compound & space group & system & method & remark & result & observed \\
\hline
Sr3TiRuO7 & I4mm & at the lattice parameters of Sr3HfRuO7 & DFT-PBE & doubtful & density of states within about 0.4 eV of the Fermi level 0.241 states/eV per atom & - \\
ordered Cd0.25Mg0.75S0.75Te0.25 & P3m1 & biaxially strained by -1% in the (0001) plane & DFT (r2SCAN) & - & computed smallest direct gap 1.403 eV & - \\
Sr2OsGaO6 & Fm-3m & - & DFT-PBEsol & not the ground state & volume 12 Å³/atom & - \\
B2 CsBr & - & - & PBE+D3(BJ) & without LO-TO splitting & top optical phonon 68 cm-1 & highest zone-centre phonon = 76.39 cm⁻¹ (measured phonon dispersion) \\
RbBa4Sb3O & I4/mcm & -2% biaxial strain in the (001) plane & DFT-PBE & - & energy relative to the unstrained cell 5.149 meV/atom; mean in-plane stress, positive in tension -1.086 GPa & - \\
Sr2ZrSnO6 & I4/m & +1.5% biaxial strain in the (100) plane & rigid-ion Morse (force field) & - & energy relative to the unstrained cell 5.831 meV/atom; mean in-plane stress, positive in tension 4.420 GPa & - \\
VGe3 & Pm-3n & +0.8% strain applied along the [111] axis & DFT-PBEsol & - & lattice constant a 5.013 Å; density 7.089 g/cm³; mean distance to the nearest neighbour 2.577 Å; shortest distance from Ge to its first shell of neighbours 2.506 Å; longest distance from Ge to its first shell of neighbours 3.088 Å; mean transverse strain -0.402 % & - \\
polar orthorhombic HfO2 & Pca21 & applied [100]–[010] shear of +3% & DFT-PBEsol & - & mean distance to the nearest neighbour 2.058 Å; shortest distance from O to its first shell of neighbours 2.023 Å; longest distance from O to its first shell of neighbours 2.248 Å & - \\
ordered HgS0.4Se0.6 & I-4m2 & - & PET-OMat-S (machine-learned potential) & - & bulk modulus 43 GPa & - \\
K2SnCl6 & Fm-3m & at 1 GPa & DFT (r2SCAN) & - & volume 27 Å³/atom & K2SnCl6 (Fm-3m) at ambient pressure: volume = 27.45 Å³/atom (diffraction) \\
BaSrZr2O6 & Amm2 & +4.5% biaxial strain in the (001) plane & SevenNet-l3i5 (machine-learned potential) & - & volume 16 Å³/atom & - \\
ordered GeS0.5Se0.5 & - & 2D sheet, +4% uniaxial strain along the shortest lattice vector, other dimensions fixed & DFT-PBEsol & - & lowest optical phonon at the zone centre (negative if imaginary) 58.27 cm⁻¹ & - \\
ordered Ga0.125Al0.875P & Pm & -2% strain applied along the [010] axis & DFT (r2SCAN) & without LO-TO splitting & top optical phonon 446 cm-1 & - \\
ordered ZnS0.25Se0.75 & Cm & - & PBE0@PBE & - & computed band gap 3.3 eV & - \\
Sn7Si5 & C2 & - & optB88-vdW & - & volume 30 Å³/atom & - \\
MnIn2O4 & Fd-3m & -0.75% biaxial strain in the (001) plane & PET-OMat-S (machine-learned potential) & without LO-TO splitting & top optical phonon 556 cm-1 & - \\